First-principles data

Calculations on CdSb (cadmium monoantimonide) [P63mc, no. 186] with DFT (PBE) yield a formation energy per atom of 0.16 eV atom⁻¹. As measured, CdSb (Pbca) has a formation enthalpy of -15.1 kJ/mol (298 K).
With PBE+D3(BJ), we obtain for Te (tellurium) [Pmma, no. 51] (remark: doubtful) a volume of 31.5 Å^3/atom. Experimentally, Te (P3221) has a volume of 33.77 Å³/atom (diffraction).